| formula | space group | case | experiment | theory | volume per atom [Å³/atom] |
|---|---|---|---|---|---|
| Li6AsP | P-6m2 | - | - | PBEsol | 15.0 |
| In2PBi | I-42d | - | - | PBEsol | 30.9 |
| AuLuO2 | P63/mmc | - | - | optB88-vdW+U | 15.9 |
| Zn2Be2SeS3 | Cm | - | - | r2SCAN | 17.6 |
| Ga2Te3 | P21/m | - | - | PBEsol | 28.5 |
| Ta2As | P-62m | - | - | BEEF-vdW | 17.0 |
| SnPbTeSe | P21/m | - | - | r2SCAN | 30.9 |
| Pb2SnCGe2 | I-4m2 | - | - | WC | 26.7 |
| Sn2Au2Ca | P21/m | - | - | PET-OMat-S (machine-learned potential) | 25.3 |
| Ti2Zr2GeSi | P4mm | +1% biaxial strain in the (001) plane | - | HSE06 | 18.0 |
| Ga5PAsSb3 | R3m | +1% uniaxial strain along [11-20] | - | HSE06 | 26.1 |
| Si4C3Ge | P-43m | -1.5% biaxial strain in the (001) plane | - | PBEsol+D3(BJ) | 12.2 |
| BeHg3SeTe3 | Pmm2 | - | - | HSE06 | 30.2 |
| ZnBr3 | C2 | - | - | PET-OMAD-S (machine-learned potential) | 32.9 |
| tetragonal BaO2 | - | - | volume = 16.52 Å³/atom (diffraction) | MACE-MPA-0 (machine-learned potential) | 17.4 |
| Ir2BaAs2 | I4/mmm | - | - | HISS | 21.1 |
| ScLuSe2 | R-3m | - | - | r2SCAN | 21.2 |
| ZnPd5P | P4/mmm | - | - | PBEsol | 14.4 |
| AlInPt2Ag4 | P-6m2 | - | - | LDA | 17.3 |
| TiBaO3 | R-3 | - | TiBaO3 (R3m): volume = 12.83 Å³/atom (diffraction) | MACE-MPA-0 (machine-learned potential) | 14.7 |
| IrAl2 | Pmmm | - | - | HSE12s | 14.0 |
| β-MoB | - | +2.4% biaxial strain in the (100) plane | unstrained MoB (I41/amd): volume = 10.23 Å³/atom (diffraction) | HSE06 | 10.5 |
| Ga3Ba3Ge2SbO14 | P321 | - | - | MACE-MPA-0 (machine-learned potential) | 15.2 |
| MoGaAs | P4/nmm | - | - | PET-OMat-S (machine-learned potential) | 16.1 |
| Gd2Ru3Pt | R-3m | - | - | SevenNet-0 (machine-learned potential) | 18.5 |
| In3CuAs2Se2 | P-4m2 | - | - | PET-OMAD-S (machine-learned potential) | 26.1 |
| CuGa3P2Te2 | P-4m2 | - | - | SG4 | 23.1 |
| GaAlRbCsS4 | C2 | - | - | vdW-DF2 | 31.6 |
| Zr2TiS6 | C2/m | - | - | HSE06+D3(BJ) | 20.3 |
| ZnLiCsS2 | C2/c | - | - | PBEsol | 22.7 |
| CuZnV2 | P4mm | - | - | r2SCAN | 13.1 |
| TiMg6O8 | Fm-3m | - | - | MS0 | 10.0 |